Calculated properties

Q: What does PET-OMat-S+D3(BJ) (machine-learned potential) give for Sn2ZrS4Se2 (space group P3m1)?
A: The G_H is 23.28 GPa, the Hill-averaged Young's modulus is 58.60 GPa, the second-order elastic constant C11 is 127.3 GPa, the second-order elastic constant C12 is 36.81 GPa, the second-order elastic constant C13 is 15.94 GPa and the second-order elastic constant C33 is 39.12 GPa.

Q: What does GGA-PBEsol give for NiCoMn2P2 (space group P21/m) (+3% shear strain between [001] and [010])?
A: The mean density of states in a window of roughly ±0.4 eV centred on E_F is 0.586 states/eV per atom, the spin polarisation of the electronic states near the Fermi level is -40.20 %, the maximum site-projected spin moment is 2.363 μB, the strain energy is 3.518 meV atom⁻¹ and the τ_shear is 3.447 GPa.

Q: What does HSE06 hybrid DFT give for BiSbSeTe2 (space group R3m) (+0.75% biaxial strain in the (0001) plane) (remark: doubtful: the step to a band edge, which was taken from another method's bands, may not hold here)?
A: The theoretical VBM–CBM gap is 0.2 eV.

Q: What does r2SCAN+rVV10 give for Bi4SnTe7 (space group P-3m1)?
A: The theoretical VBM–CBM gap is 0.5 eV.

Q: What does MS2 give for Mg4GeSiO8 (space group P3m1)?
A: The theoretical E_g^dir is 4.132 eV.

Q: What does DFT-LDA give for Cu3AgRh2 (space group Pm)?
A: The mean density of states in a window of roughly ±0.2 eV centred on E_F is 0.805 states/eV per atom.

Task: estimate the GGA-PBE result for Zn2PbMgTe4 (space group P-4m2).
Answer: softest optical mode frequency at q = 0 (negative if unstable) 14.30 cm⁻¹

Q: What does r2SCAN+SOC give for a two-dimensional structure of ReMoS4 (+1.5% biaxial strain in its plane)?
A: The vacuum work function is 4.6 eV.

Task: estimate the DFT-LDA result for a two-dimensional structure of zirconium nitride chloride (ZrNCl) (-0.75% uniaxial strain in its plane, at right angles to a shortest lattice vector).
Answer: strain energy 0.432 meV atom⁻¹ and σ_2D (uniaxial, tensile positive) -1.016 N/m

Q: What does GGA-PBE give for Al2LuLaO6 (space group R32)?
A: The formation energy from the elements is -3.3 eV/atom.

Q: What does r2SCAN+rVV10 give for TaVS2Se2 (space group P3m1)?
A: The net spin moment is 0.1 μ_B/atom.

Task: estimate the GGA-PBEsol result for Si2CGe (space group R3m) (-1.6% biaxial strain in the (0001) plane).
Answer: theoretical VBM–CBM gap 0.0 eV

Q: What does GGA-PBEsol give for ordered W0.5Mo0.5O2 (space group Cmmm)?
A: The formation energy from the elements is -2.0 eV/atom.

Task: estimate the GGA-PBE result for wurtzite tin carbide (space group P63mc) (remark: doubtful).
Answer: mean electronic dielectric constant ε_∞ 10.15 and n_avg (long-wavelength limit, mean over directions) 3.185

Q: What does PBE0@PBE give for Zn3P2 (space group Ia-3)?
A: The theoretical E_g^dir is 1.721 eV.
Measurements on Zn3P2 (tetragonal, P42/nmc) find a band gap of 1.5 eV (direct).

Q: What does GGA-PBE give for ordered Sn0.5Si0.5O2 (space group C2) (+1% uniaxial strain along [100])?
A: The lattice parameter a is 5.373 Å, the b is 9.404 Å, the cell parameter along the c axis is 9.005 Å, the volumetric mass density is 3.078 g/cm^3, the average nearest-neighbour interatomic distance is 1.708 Å and the shortest bond length from Si to its first coordination sphere is 1.622 Å.

Task: estimate the GGA-PBEsol result for ordered Sn0.5Ge0.5 (space group P63mc).
Answer: softest optical mode frequency at q = 0 (negative if unstable) 29.19 cm⁻¹

Task: estimate the rigid-ion Morse (force field) result for titanium dioxide (TiO2) (space group P42/mnm) (on the lattice of SnO2).
Answer: G_H 66.26 GPa, Hill-averaged Young's modulus 165.1 GPa, second-order elastic constant C11 184.9 GPa, second-order elastic constant C12 24.16 GPa, second-order elastic constant C13 89.03 GPa and second-order elastic constant C33 244.7 GPa
Experiment gives unstrained TiO2 (rutile, P42/mnm) a shear modulus of 115 GPa (isotropic average), a Young's modulus of 283 GPa (ceramic), a C11 of 271.4 GPa (single crystal, 298 K, adiabatic), a C12 of 176 GPa (single crystal, 293 K), a C13 of 149 GPa (single crystal, 293 K) and a C33 of 469.9 GPa (single crystal).

Task: estimate the GGA-PBEsol result for HgCaOS (space group P63mc) (+0.8% biaxial strain in the (0001) plane).
Answer: softest optical mode frequency at q = 0 (negative if unstable) 21.40 cm⁻¹

Q: What does r2SCAN meta-GGA give for Zr5CN4 (space group C2/m)?
A: The mean density of states in a window of roughly ±0.2 eV centred on E_F is 0.290 states/eV per atom.

Q: What does BLYP give for a two-dimensional structure of ordered In0.75Ga0.25Te?
A: The electron effective mass is 0.16 m_e.

Task: estimate the MACE-MPA-0 (machine-learned potential) result for CuZnO2 (space group P3m1).
Answer: softest optical mode frequency at q = 0 (negative if unstable) 35.56 cm⁻¹

Q: What does GGA-PBE give for SnPdNi2 (space group Fm-3m)?
A: The total density of states (TDOS) at E_F is 0.617 states/eV per atom and the average Fermi velocity is 5.595 10⁵ m/s.

Q: What does GGA-PBE give for a two-dimensional structure of Sc2SeTe2 (+1.2% uniaxial strain in its plane, at right angles to a shortest lattice vector)?
A: The E_vac − E_VBM is 5.4 eV.

Task: estimate the PET-OMat-S (machine-learned potential) result for GaAlAsSb (space group R3m).
Answer: G_H 32.48 GPa, Hill-averaged Young's modulus 81.40 GPa, second-order elastic constant C11 105.6 GPa, second-order elastic constant C12 33.53 GPa, second-order elastic constant C13 26.65 GPa and second-order elastic constant C33 110.0 GPa

Q: What does DFT-LDA give for cubic aluminum antimonide?
A: The mean atomic volume is 29 Å3/atom.
In the lab, it shows a volume of 28.86 Å³/atom (diffraction).

Task: estimate the MEAM (force field) result for CuNi (space group Pm-3m).
Answer: mean atomic volume 11 Å3/atom

Q: What does DFT-LDA give for Co2Hf (space group Fd-3m)?
A: The mean density of states in a window of roughly ±0.2 eV centred on E_F is 1.333 states/eV per atom, the spin polarisation of the electronic states near the Fermi level is 0.85 % and the maximum site-projected spin moment is 0.056 μB.

Task: estimate the r2SCAN meta-GGA result for GeBi2Te4 (space group R-3m) (remark: doubtful).
Answer: mean density of states in a window of roughly ±0.2 eV centred on E_F 0.245 states/eV per atom

Q: What does WC give for PdNa2I6 (space group Fm-3m) (remark: without LO-TO splitting)?
A: The highest optical phonon frequency at Γ is 210 cm⁻¹.

Task: estimate the vdW-DF-cx result for SnTiPb2O6 (space group Pmm2) (+1% biaxial strain in the (010) plane).
Answer: electron effective mass 0.61 m_e

Task: estimate the GGA-PBEsol result for Al2YLaO6 (space group Imm2) (-1.5% uniaxial strain along [001]).
Answer: longest center-to-vertex distance in the Al coordination polyhedron 1.931 Å and avg. transverse strain ε_T 0.405 %